Calculated properties

La2YBiSb [No. 26] by PET-MAD-S 1.6 (machine-learned potential) => G_VRH 30.16 GPa, polycrystalline Young's modulus (Hill) 75.41 GPa, ν_H 0.250, polycrystalline longitudinal sound velocity 3.567 km/s, transverse acoustic velocity v_T in polycrystalline form 2.059 km/s, θ_D from the mean sound velocity 213.1 K
ordered In0.5Ga0.5P0.5Sb0.5 [No. 17] by PBE0-1/3 => mean atomic volume 26.8 Å³ per atom
ordered Be2Hf0.25Ti0.75 [No. 69], on the lattice of Be8HfZr3 by DFT (LDA) => calculated band gap 0.00 eV
MoCu [No. 51] by OFR2 => mean atomic volume 13.5 Å³ per atom
ordered HfSTe0.5Se0.5 [No. 44], on the lattice of Re2S2TeSe by hybrid DFT (HSE06) => N(E) within ~0.4 eV of E_F 0.142 states/eV per atom
ferroelectric orthorhombic zirconia, +1.5% biaxial strain in the (010) plane by PET-MAD-S 1.6 (machine-learned potential) => mean atomic volume 11.6 Å³ per atom [measured: unstrained ZrO2 (Pca21): volume 11.28 Å³/atom (diffraction)]
montroydite (HgO) [Pnma], -2.4% biaxial strain in the (010) plane by r²SCAN+D3(BJ) => electron band mass 0.82 m_0
zinc silicate-V, -1.2% biaxial strain in the (100) plane by DFT (r2SCAN) => directional harmonic mean hole mass ⟨1/m_h*⟩⁻¹ 1.230 m_0, E_strained − E_unstrained 2.987 meV/atom, average in-plane stress (tensile positive) -3.972 GPa
BaLuTe2F [No. 123] by DFT (LDA) => ΔE_f -2.25 eV atom⁻¹
ordered Ba0.5Ca0.5AgTeF [No. 99] by DFT (r2SCAN) => electron band mass 0.27 m_0
rhombohedral Se [R-3], at 3 GPa by DD-r²SCANH => calculated band gap 1.76 eV [measured: Se (rhombohedral (Se6 rings), R-3) at ambient pressure: band gap 1.9 eV]
YGaI2Cl2 [No. 2], +2% biaxial strain in the (001) plane, other dimensions held by DFT (r2SCAN) (remark: doubtful) => electron band mass 1.43 m_0
SrFeBi2O6 [R3], spins parallel by AM05 => magnetic moment per atom 0.40 Bohr magnetons per atom
ordered Sn0.25Ge0.5Si0.25Se2 [No. 81], -0.5% biaxial strain in the (100) plane by MACE-MPA-0 (machine-learned potential) => E_strained − E_unstrained 0.192 meV/atom, average in-plane stress (tensile positive) -0.209 GPa
PdGe3P4 [No. 121], on the lattice of PdSi3P4 by SG4 (remark: doubtful: the gap is so narrow that the bands may be crossed or inverted) => calculated band gap 0.08 eV
Ba3GeO [No. 221] by DFT (LDA) => mean atomic volume 29.1 Å³ per atom